DFT results

| crystal | space group | case | method | result | experiment |
|---|---|---|---|---|---|
| orthorhombic YLuS3 | Cmcm, #63 | (110) slab, 3.6 Å film | PBEsol | IP 5.45 eV | - |
| tetragonal double perovskite barium yttrium tantalate | - | (100) slab, 5.9 Å film | HSE06 | computed direct band gap 4.697 eV | bulk Ba2YTaO6 (Fm-3m): band gap = 4.6 eV (powder, diffuse reflectance) |
| monoclinic La2AgGa2 | C2/m, #12 | neutral vacant La site (Vac_La) (11-fold site), 30-atom cell | r2SCAN | mean outward relaxation of the nearest neighbours around the defect 0.010 Å; greatest distance moved by any host atom 0.283 Å | - |
| monoclinic InAl5Te3Se3 | Cm, #8 | - | r2SCAN+D3(BJ) | harmonic mean of the directional hole effective masses 0.787 m_0 | - |